Calculated properties

r2SCAN+D3(BJ) gives a neutral H interstitial in Pt4SSe7 in P3m1 (36-atom cell, from the pure elements) a formation energy E_f of 0.73 eV. r2SCAN meta-GGA gives Al on the Sn site (Al_Sn) (site 2 of 2) in AgSn2As3 in Cc, #9 (1/12 substitution) a ΔE_sub of -0.67 eV. TASK predicts that a neutral Zn-on-Sc antisite (4-fold site) in Sc2ZnO4 in R3m (28-atom cell) has a net spin magnetic moment per cell of 0.998 μB and a largest single-site spin moment (m_max) of 0.117 μB. GGA-PBEsol predicts that AuInO2 in R-3m, #166 has a V/N of 14.6 A^3/atom. HSE06 hybrid DFT gives ordered Ga0.25Al0.75P0.5As0.5 in P3m1, #156 a calculated Eg of 2.04 eV. GGA-PBEsol predicts that the (10-10) surface of Ca3MnGa3Ge2 in P-62m (6.0 Å film) has a magnetization M of 0.39 Bohr magnetons per atom. MS1 predicts that Br on the Te site (Br_Te) (site 1 of 4) in Sn5Te7 in P-3m1, #164 (1/21 substitution) (remark: doubtful: it includes the strain energy of another functional's geometry) has a ΔE_sub of -0.60 eV. mBJ gives Mg2CdZn5O8 in Pm a CBM effective mass of 0.38 m₀. GGA-PBEsol gives the (010) surface of Ba4TeI4 in C2/m (7.3 Å film) a γ_surf of 0.37 J/m^2. mBEEF predicts that Hf2TiInC in P2/m, #10 has a density of electronic states g(E) within roughly 0.4 eV on either side of the Fermi level of 0.647 states/eV per atom. PET-OMat-S (machine-learned potential) predicts that the (101) surface plane of La4YGa5 in P4/mmm, #123 (film thickness 10.8 Å) has a γ_surf of 0.97 J/m^2. r2SCAN meta-GGA predicts that Cr on the Mn site (Cr_Mn) (next to 4 Al and 8 Mn) in Mn2FeAl in P4mm, #99 (1/16 substitution) (remark: doubtful) has a density of electronic states g(E) within roughly 0.4 eV on either side of the Fermi level of 0.721 states/eV per atom, a DOS spin polarization near EF of -38.10 %, a net spin magnetic moment per cell of 8.275 μB and a largest single-site spin moment (m_max) of 3.795 μB. WC gives Ge on the Ga site (Ge_Ga) (4-fold site) in CaCoGa4 in Cmcm, #63 (doped with 12.5% germanium) a density of electronic states g(E) within roughly 0.4 eV on either side of the Fermi level of 0.449 states/eV per atom. PET-OMat-S (machine-learned potential) predicts that Y5CuIn4 in P4/mmm has a V/N of 25.5 A^3/atom. HSE06 hybrid DFT gives In5GaSb6 in P1, #1 a calculated max. energy gap near EF of 0.391 eV and a calculated ε(lowest unoccupied) − ε(highest occupied) of 0.391 eV. HSE06 hybrid DFT predicts that the (10-10) surface plane of ScPd2Sn in P63/mmc, #194 (film thickness 3.9 Å) has a vacuum work function of 3.80 eV. GGA-PBEsol predicts that a neutral Ga-on-Rh antisite (4-fold site) in Y2Rh3GaGe4 in P-4m2 (30-atom cell) has a density of electronic states g(E) within roughly 0.4 eV on either side of the Fermi level of 0.419 states/eV per atom. HSE12s predicts that Ge on the Pt site (Ge_Pt) in Pt2Sn3 in P63/mmc, #194 (doped with 6.25% germanium) has a density of electronic states g(E) within roughly 0.4 eV on either side of the Fermi level of 0.264 states/eV per atom. r2SCAN+D3(BJ) predicts that a neutral O vacancy in CaH2O2 in P-3m1 (45-atom cell) has an average outward breathing displacement of the defect's nearest neighbours of -0.941 Å and a max. displacement of host atoms of 0.941 Å. r2SCAN+rVV10 gives Se on the Sb site (Se_Sb) in Ge2SbS3 in P-1, #2 (1/6 substitution) a ΔE_sub of 0.74 eV. r2SCAN meta-GGA predicts that Si on the C site (Si_C) (next to 6 Sc) in YScCSe in P-3m1, #164 (1/8 substitution) has a density of electronic states g(E) within roughly 0.4 eV on either side of the Fermi level of 0.088 states/eV per atom. r2SCAN meta-GGA predicts that the (110) surface of Mg3PtPd in Cmcm (8.8 Å film) has a density of electronic states g(E) within roughly 0.2 eV on either side of the Fermi level of 0.315 states/eV per atom. Experiment gives S (Fddd) a volume of 25.32 Å³/atom (diffraction). optB88-vdW gives S in P3221 a V/N of 24.2 A^3/atom. GGA-PBEsol gives the (001) surface plane of BaTiO3 in C2/c, #15 (film thickness 8.9 Å) a VBM depth below vacuum of 5.63 eV.